DFT results

Ba2ZrSnO6 in Fm-3m (on the lattice of Ba2TiSnO6) was studied in r2SCAN meta-GGA, where its calculated minimum direct band gap equals 5.401 eV. Experimentally, unstrained BaZr0.5Sn0.5O3 (alloy, Pm-3m) has a band gap of 4.2 eV (UV-vis diffuse reflectance at room temperature). NiAs-type PtSn (+2% strain applied along the [11-20] axis) was studied in LDA+SOC, where its DOS at the Fermi level equals 0.363 states/eV per atom, its Fermi-surface average of vF equals 9.645 10⁵ m/s, its E_strain equals 2.096 meV atom⁻¹ and its tension-positive uniaxial stress equals 1.713 GPa. Within PET-MAD-S 1.6 (machine-learned potential), Ta2W3VC6 in Cm is found to have a mean atomic volume of 10.6 Å3/atom. Ga2AlAs3 in Imm2 (under biaxial strain of -1.6% in the (001) plane) was studied in GFN1-xTB (tight binding) (remark: without LO-TO splitting), where its top zone-centre optical mode equals 337 cm⁻¹. Within DFT (PBE), Cd2SnMgS4 in Pmm2 is found to have a calculated band gap of 1.19 eV. Within DFT (PBE), an atomically thin sheet of MoS2 is found to have a mean in-plane stiffness (2D Young's modulus) of 124.5 N/m. PbZrO3 in Amm2 was studied in DFT (PBE), where its ρ_calc equals 7.666 g/cc, its ⟨dNN⟩ equals 2.113 Å, its a equals 4.165 Å, its cell parameter along the b axis equals 5.926 Å, its c equals 6.080 Å and its min. NN distance for Pb equals 2.381 Å. In the lab, PbZrO3 (Amm2) shows a = 4.134, b = 5.89, c = 5.897 Å (diffraction, on the paper's own axes). In the lab, PbZrO3 (Pbam) shows a density of 8.3 g/cm³. Within vdW-DF-cx, half-Heusler MnNiSb in F-43m is found to have a density of electronic states g(E) within roughly 0.2 eV on either side of the Fermi level of 0.246 states/eV per atom, a Fermi-surface average of vF of 8.026 10⁵ m/s, a spin polarisation near the Fermi level of 97.81 % and a maximum spin magnetic moment on a single atom of 3.626 μB. Experiment gives it an ordered moment of 3.85 μB (half-Heusler, for Mn, spin moment only, XMCD sum rules). Fe2CoCu in P2/m was studied in PET-OMat-S (machine-learned potential) (remark: without LO-TO splitting), where its top zone-centre optical mode equals 302 cm⁻¹. HgO in P3221 was studied in r2SCAN+D3(BJ), where its ρ_calc equals 11.09 g/cc, its ⟨dNN⟩ equals 2.063 Å, its a equals 3.585 Å, its c equals 8.744 Å and its min. NN distance for Hg equals 2.063 Å. Measurements on it find a density of 11.14 g/cm³ (trigonal) and a = 3.577, c = 8.681 Å (trigonal). sellaite (MgF2) (+1.6% strain applied along the [110] axis) was studied in DFT (PBE), where its a equals 4.722 Å, its c equals 3.070 Å, its ρ_calc equals 3.023 g/cc, its ⟨dNN⟩ equals 2.016 Å, its d_min(Mg–first shell) equals 2.011 Å and its distance from magnesium to the furthest atom in its first coordination sphere equals 2.043 Å. When unstrained MgF2 (P42/mnm) is measured, the density is 3.18 g/cm³ (Irtran-1). When unstrained MgF2 (rutile, P42/mnm) is measured, a = 4.621, c = 3.052 Å. fcc Y in Fm-3m was studied in revTPSS, where its second-order elastic constant C44 equals 34.77 GPa. Ge2Ga2S5 in P-3m1 was studied in DFT (PBE) (remark: doubtful: it includes the strain energy of another functional's geometry), where its formation energy equals -0.38 eV atom⁻¹. Within rev-vdW-DF2, As4SeO in Pc is found to have a ρ_calc of 5.367 g/cc, a ⟨dNN⟩ of 2.280 Å, an a of 6.247 Å, a cell parameter along the b axis of 10.85 Å, a c of 3.773 Å and a ∠(a, c) of the conventional cell of 107.3 deg. Within DFT-LDA, ZrSnHf2Si2O12 in C2 (-3% uniaxial strain along [010]) is found to have a mean atomic volume of 19.8 Å3/atom. Within PBE+U, EuZrF6 in Cmme is found to have an a of 7.674 Å, a cell parameter along the b axis of 11.04 Å and a c of 5.430 Å.